Within DFT-r2SCAN, the (10-10) hexagonal ZrNiIr surface (P6_3/mmc, hexagonal) (spin-unpolarized) is found to have a work function Φ of 3.3 eV.

Within r2SCAN+rVV10, monoclinic protactinium oxytribromide (PaOBr3) (C2/m, monoclinic) is found to have a ΔHf of -2.3 eV/atom.

Ca2TeS (I-42d) was studied in r2SCAN+rVV10, where its density equals 3.19 g cm⁻³, its decomposition energy ΔEd (compound minus competing phases) equals 298 meV/atom and its cohesive energy equals 4.41 eV/atom.

cubic Ni2Zn3Si (Fd-3m, cubic) was studied in DFT-r2SCAN, where its volume per atom equals 12 Å³ per atom.

Within DFT-r2SCAN, the (110) tetragonal FeCo4Al3 surface (P4/mmm, tetragonal) (remark: on (110), N next to Al and Co, H to Co) is found to have a dissociation barrier of adsorbed NH3 (r2SCAN) of 1.03 eV, a r2SCAN NH3(g) dissociative chemisorption barrier of 0.25 eV, an energy of dissociatively adsorbed NH3 with adjacent fragments, using the r²SCAN functional of -0.74 eV and an ETS for NH3 dissociation in r2SCAN of 0.25 eV.

LaCuGa2 (Cmmm) was studied in DFT-r2SCAN, where its magnetization M equals 0.0 μB/atom.

tetragonal magnesium indium telluride (MgIn2Te4) (I-4, tetragonal) (face: (1 0 2)) was studied in a search for surface states (r2SCAN+rVV10), where its calculated energy range of the band gap covered by surface states equals 0.46 eV, its calculated band gap narrowing due to occupied surface states equals 0.46 eV and its calculated extent of unoccupied surface states into the band gap equals 0.00 eV.

Within r2SCAN+rVV10, the (111) surface of La3Sn (Pm-3m) is found to have a surface formation energy of 0.9 J m-2.

luzonite-type Ga3AlAs4 was studied in DFT-HSE06, where its calculated minimum direct band gap equals 1.74 eV. Experiment gives Ga0.75Al0.25As (alloy, F-43m) a band gap of 1.81 eV (film, 300 K, direct, reflectivity).

Within r2SCAN+rVV10, rhombohedral ScAlCO (R-3m, rhombohedral) is found to have a volume per atom of 12 Å³ per atom. In the lab, ScAlCO (R-3m) shows a volume of 11.55 Å³/atom (293 K, diffraction).

the (010) orthorhombic Ti3SiO surface (Cmcm, orthorhombic) was studied in r2SCAN+rVV10, where its surface formation energy equals 2.3 J m-2.

Within DFT-PBEsol, orthorhombic Hf24VGe15 (Imm2, orthorhombic) is found to have a compression modulus of 142 GPa.